Computed values

Crystal & Symmetry & System & Method & Remark & Result & experiment \\
\hline
Cd2Be2SeTe3 & P3m1, no. 156 & - & hybrid DFT (HSE06) & - & calculated band gap 1.5 eV & - \\
ZnCN2 & P63/mmc & - & DFT (r2SCAN) & - & mean atomic volume 11 Å³/atom & ZnCN2 (I-42d): volume = 13.16 Å³/atom (293 K, diffraction) \\
Cs2NaVClF5 & I4mm, no. 107 & AFM, alternating (110) planes & DFT (r2SCAN) & - & maximum atom-resolved spin moment 1.852 μB & - \\
Hf-Ag-Au compound Hf4Ag3Au5 & I4mm, no. 107 & using the Ti4Ag3Au5 cell parameters & DFT (r2SCAN) & - & calculated band gap 0.0 eV & - \\
GaO & Imm2 & - & DFT (r2SCAN) & - & electron band mass 0.26 m0 & - \\
Ta2MnAu9 & P4/mmm & - & PET-OMat-S (machine-learned potential) & without LO-TO splitting & highest phonon wavenumber at q = 0 (without LO–TO splitting) 125 cm^-1 & - \\
Ag-Ir compound Ag4Ir5 & I4/mmm, no. 139 & using the Ag4Cu5 cell parameters & DFT (r2SCAN) & - & mean nearest-neighbor separation 2.621 Å; Ir-site bond distance averaged over the first neighbor shell 2.804 Å & - \\
cobalt gallium germanide (Co2GaGe) & Fm-3m, no. 225 & using the Co2AlGe cell parameters & WC & - & DOS near E_F (about ±0.2 eV) 0.408 states/eV per atom; ⟨v_F⟩ 4.663 10⁵ m/s; spin polarization near E_F 29.54 %; maximum atom-resolved spin moment 0.597 μB & - \\
GaAl3B2N6 & P3m1, no. 156 & under an applied pressure of 10 GPa & DFT (r2SCAN) & doubtful & electron band mass 0.68 m0 & - \\
oxide argyrodite Li6PO5Br & - & (001) in-plane biaxial strain of +1.5% & DFT (PBEsol) & - & electron band mass 0.54 m0 & - \\
FePS & P21/c & - & PET-OMat-S (machine-learned potential) & - & bulk modulus B_0 158 GPa & - \\
RuCuAl4 & C2/m & -3% uniaxial strain along [100] & DFT (PBEsol) & - & mean atomic volume 14 Å³/atom & - \\
niobium cobalt telluride (NbCo3Te4) & P-43m, no. 215 & - & DFT (PBEsol) & - & DOS near E_F (about ±0.2 eV) 0.760 states/eV per atom & - \\
zinc bismuth phosphide (ZnBiP) & P3m1, no. 156 & - & DFT (PBEsol) & - & DOS near E_F (about ±0.2 eV) 0.375 states/eV per atom; ⟨v_F⟩ 8.151 10⁵ m/s & - \\
cubic CsMnCl3 & - & (001) in-plane biaxial strain of -1.5% & PET-OMat-S (machine-learned potential) & - & total energy per atom referenced to zero strain 2.283 meV/atom; mean biaxial stress (tension positive) -0.907 GPa & - \\
Cu9Zn2Ge & P4/mmm & - & MACE-MPA-0 (machine-learned potential) & - & ΔE_f 0.0 eV per atom & - \\
Ti-Nb-Ni-Pt compound TiNb5NiPt & Pmm2, no. 25 & - & BEEF-vdW & doubtful: it includes the strain energy of another functional's geometry & ΔE_f -0.3 eV per atom & - \\
hafnium antimonide (Hf3Sb4) & I4/mmm, no. 139 & - & vdW-DF3-opt1 & - & DOS near E_F (about ±0.2 eV) 0.522 states/eV per atom & - \\
K4ThO4 & C2/m & - & hybrid DFT (HSE06) & - & mean atomic volume 21 Å³/atom & - \\
Cs2Hg2Br2I3Cl & Pm, no. 6 & - & SOGGA & doubtful & orientationally averaged effective hole mass (harmonic average) 2.044 m0 & - \\
trirutile-type MgTa2O6 & - & ε_[110] = -3%, uniaxial & DFT (PBEsol) & - & calculated band gap 3.0 eV & unstrained MgTa2O6 (P42/mnm): band gap = 4.28 eV (absorption edge in optical transmission) \\
sodium silver gold selenide (Na2AgAuSe2) & P-6m2, no. 187 & using the Na2AgAuTe2 cell parameters & hybrid DFT (HSE06) & - & calculated band gap 0.0 eV & - \\
scandium tungsten oxide (Sc6WO12) & R-3, no. 148 & ε_[1-100] = -2%, uniaxial & hybrid DFT (HSE06) & - & calculated band gap 4.7 eV & - \\
potassium platinum copper oxide (K5PtCuO2) & P4/mmm, no. 123 & using the K5PtAuO2 cell parameters & DFT (PBEsol) & - & shear modulus (VRH average) 12.59 GPa; E_VRH 32.14 GPa; c11 48.75 GPa; c12 5.71 GPa; c13 8.99 GPa; c33 76.27 GPa & - \\
CaPt4In2Sn & R-3m & - & HSE03 & - & mean atomic volume 19 Å³/atom & - \\
Hf-Ag-Cu-Al compound HfAgCuAl & F-43m, no. 216 & - & hybrid DFT (HSE06) & - & DOS near E_F (about ±0.2 eV) 0.262 states/eV per atom; ⟨v_F⟩ 9.115 10⁵ m/s & - \\
orthorhombic BaSiO3 & - & under an applied pressure of 1.5 GPa & hybrid DFT (HSE06) & - & calculated direct band gap 6.553 eV & - \\
AgAlFBr3 & P1, no. 1 & - & DFT (r2SCAN) & doubtful & orientationally averaged effective hole mass (harmonic average) 1.809 m0 & - \\
Pb5S2Se2Te & C2/m, no. 12 & -2.25% axial strain along [010] at fixed cross-section & hybrid DFT (HSE06) & - & mean nearest-neighbor separation 2.968 Å; shortest center-to-vertex distance in the S coordination polyhedron 2.909 Å; longest center-to-vertex distance in the S coordination polyhedron 3.104 Å & - \\
zinc telluride (ZnTe) & F-43m, no. 216 & - & PBEsol+D3(BJ) & - & orientationally averaged effective hole mass (harmonic average) 0.193 m0 & hole mass = 0.65 m_e (298 K) \\
nickel cobalt ruthenium silicide (Ni2Co3RuSi4) & P2/m, no. 10 & - & GFN1-xTB (tight binding) & - & mean atomic volume 13 Å³/atom & - \\
bismuth telluride (Bi2Te3) & P-3m1, no. 164 & (0001) in-plane biaxial strain of -2% & GLLB-SC & - & orientationally averaged effective hole mass (harmonic average) 0.532 m0 & unstrained Bi2Te3 (R-3m): hole mass = 0.21 m_e (300 K) \\